Simulation summary

Q: What does HSE06 hybrid DFT give for SrGe2F6(201) surface (#12) (F-terminated, with GeF2 beneath, from the bulk band edges)?
A: The IP is 7.00 eV.

Task: estimate the r2SCAN+rVV10 result for Ag2HgSnS4(110) surface (#121) (terminated by a half layer of Ag, with S beneath, from the bulk band edges).
Answer: IP 6.32 eV

In the lab, Sb2Se3 (orthorhombic, Pbnm setting, Pnma) shows an ionisation energy of 5.13 eV ((100) face, XPS valence band edge and secondary electron cut-off).
Task: estimate the r2SCAN+rVV10 result for the (010) surface of Sb2Se3 (P21/c) (ending in Se over Se and 2 Sb, from the bulk band edges).
Answer: IP 5.32 eV

Task: estimate the r2SCAN meta-GGA result for the (100) surface of Sr4(CN2)N2 (Pnma) (ending in Sr over N, N and Sr, from the bulk band edges) (remark: The ionisation energy lies outside the usual range, so it may be wrong).
Answer: IP 1.67 eV

Task: estimate the r2SCAN+rVV10 result for ordered Ba0.75Sr0.25S(001) surface (#123) (BaS-terminated, with SrS beneath, from the bulk band edges).
Answer: IP 4.39 eV

Task: estimate the r2SCAN+rVV10 result for ZnSnSbP(001) surface (#9) (terminated by a half layer of SbP, with ZnSn beneath, from the bulk band edges).
Answer: IP 4.85 eV

Task: estimate the r2SCAN meta-GGA result for Sr4PtZr3O12(100) surface (#2) (O-terminated, with O and O beneath, from the bulk band edges).
Answer: IP 5.33 eV

Q: What does HSE06 hybrid DFT give for Ba2La2NiTe2O12(0001) surface (#148) (Ba-terminated, with 3 O beneath, from the bulk band edges)?
A: The IP is 5.48 eV.